At the PBEsol level, MgBeO₂ (P3m1, #156) (+1.5% uniaxial strain along [1-100]) shows a lattice parameter a of 3.035 Å, a c of 4.804 Å, a D_calc of 2.862 g/cm³, an average nearest-neighbor distance of 1.714 Å, a d_min(Be–first shell) of 1.587 Å and a d_max from Be to its first coordination shell of 1.587 Å.

According to Stillinger-Weber (force field), ordered Cd₀.₅Zn₀.₅S (P3m1, #156) (+4.5% biaxial strain in the (0001) plane) has a volume of 23.4 Å³/atom.

According to PBEsol, CaPd₂Ge₂ (I4/mmm, #139) has a c-axis resistivity–mean free path product of 11.63 10⁻¹⁶ Ω m².

According to r2SCAN+rVV10, lutetium niobate (I4₁/amd, #141) (remark: doubtful: it includes the strain energy of another functional's geometry) has an enthalpy of formation of -3.44 eV/atom.

At the r2SCAN level, Ag₆Ti₂MnF₁₈ (P-3m1, #164) shows a maximum local spin moment of 2.870 Bohr magnetons.

At the LDA level, Cs₄F₂ICl (P4/mbm, #127) shows a CBM effective mass of 0.53 m₀.

At the PBE level, Cd₂BiAsS₆ (P-31m, #162) (P-31m order with 33% unlike pairs) shows a D_calc of 4.564 g/cm³, an average nearest-neighbor distance of 2.545 Å, a lattice parameter a of 6.603 Å and a c of 13.51 Å.

According to vdW-DF, ordered AlSe₀.₅S₀.₅ (P-6m2, #187) has a volume of 25.6 Å³/atom.

According to r2SCAN, AgAl (P-6m2) has a density of states within about 0.2 eV of the Fermi energy of 0.210 states/eV per atom and a mean magnitude of the group velocity on the Fermi surface of 10.75 10⁵ m/s.

According to PBE, lithium hexafluorohafnate (P-31m, #162) (remark: doubtful) has a directionally averaged hole effective mass (harmonic mean) of 2.139 m₀.

According to EAM (force field), CoPtAl (F-43m) has a G_Hill of 16.98 GPa, an E_VRH of 49.26 GPa, a c11 of 197.5 GPa, a c12 of 152.0 GPa, a c44 of 13.93 GPa and a Poisson's ratio ν_H in the Hill approximation of 0.451.

According to MACE-MPA-0 (machine-learned potential), Ba₂BiTaO₆ (P2₁/c, #14) has an enthalpy of formation of -2.59 eV/atom.

At the PBEsol level, triiron tetraselenide (C2/m, #12) (+0.8% biaxial strain in the (010) plane) shows a total magnetic moment per atom of 0.56 μ_B/atom. Measurements on unstrained Fe3Se4 (C2/m) find a saturation moment per atom of 0.1286 μB (powder, experimental value quoted from Lambert-Andron 1969).

At the MACE-MPA-0 (machine-learned potential) level, scandium aluminate (Cm, #8) shows an enthalpy of formation of -3.30 eV/atom.

At the optB86b-vdW level, KCo2In9 (P6/mmm) (+3% biaxial strain in the (10-10) plane) shows a density of states within about 0.4 eV of the Fermi energy of 0.414 states/eV per atom.

According to PET-OMat-S (machine-learned potential), InB₄Sb₅ (Cm, #8) has an enthalpy of formation of 0.42 eV/atom.

At the PBE level, YGaN₂ (P-4m2, #115) shows a min. optical phonon freq. at Γ (imag. as negative) of 159.7 cm⁻¹ and a mean electronic dielectric constant ε_∞ of 7.133.

At the PBE level, Li6NBr3 (Fm-3m) (at 12 GPa) shows a volume of 14.0 Å³/atom. Experimentally, Li6NBr3 (Fm-3m) at ambient pressure has a volume of 17.59 Å³/atom (diffraction).

At the r2SCAN level, BaSrHf2O6 (Imm2) (at 10 GPa) shows a volume of 13.4 Å³/atom.

According to PBEsol, wurtzite lithium chloride (-0.8% uniaxial strain along [0001]) has a mean electronic dielectric constant ε_∞ of 2.496. When unstrained LiCl (NaCl structure, Fm-3m) is measured, the electronic permittivity is 2.75 (290 K).

According to CHGNet 0.3.0 (machine-learned potential), HfVO4 (Cmmm) (+1.5% biaxial strain in the (001) plane) has a volume of 11.7 Å³/atom.

At the PBEsol level, Cu₆TaVSe₈ (P-4m2, #115) shows a calculated band-gap energy of 0.93 eV.

At the HSE06 level, a sheet of ordered WS₁.₅Se₀.₅ (+1% uniaxial strain in its plane, at right angles to a shortest lattice vector) (remark: doubtful) shows an ionisation energy of 5.73 eV.

At the BLYP+D3(BJ) level, zinc-blende AlP (F-43m) (-0.75% uniaxial strain along [001]) shows an E(ε) − E(0) of 0.311 meV/atom and a uniaxial stress σ (positive in tension) of -0.655 GPa.

At the LDA level, BaCaHf₂O₆ (P4/mmm, #123) (at 5 GPa) shows a volume of 13.2 Å³/atom.

At the r2SCAN level, SrIn₂Ag (P4/mmm, #123) (remark: doubtful: it includes the strain energy of another functional's geometry) shows an enthalpy of formation of -0.29 eV/atom.

At the PBEsol level, K2TaNbO6 (Pm) (-1.5% biaxial strain in the (001) plane) shows a d_max from K to its first coordination shell of 2.916 Å and an ε_zz (z normal to the (001) plane) of 1.677 %.

At the PBE level, PtNiAu₂ (P2/m, #10) (remark: doubtful) shows a volume of 15.7 Å³/atom.

According to PET-OMat-S (machine-learned potential), ordered In₀.₅Al₀.₅P (P3m1, #156) has a volume of 23.5 Å³/atom.

According to PBEsol, MgCdTe2 (R3m) (-0.75% biaxial strain in the (0001) plane) has an ε_zz (z normal to the (0001) plane) of 0.658 %.

At the PBE level, CoIr (P4/nmm) (P4/nmm order with 17% unlike pairs) shows a density of states within about 0.4 eV of the Fermi energy of 1.239 states/eV per atom, a spin polarization ratio near the Fermi energy of -33.71 % and a maximum local spin moment of 1.740 Bohr magnetons.

At the PET-OMat-S (machine-learned potential) level, NbMo2 (P-3m1) (+4.5% shear strain between [1-100] and [0001]) shows a min. optical phonon freq. at Γ (imag. as negative) of 193.8 cm⁻¹.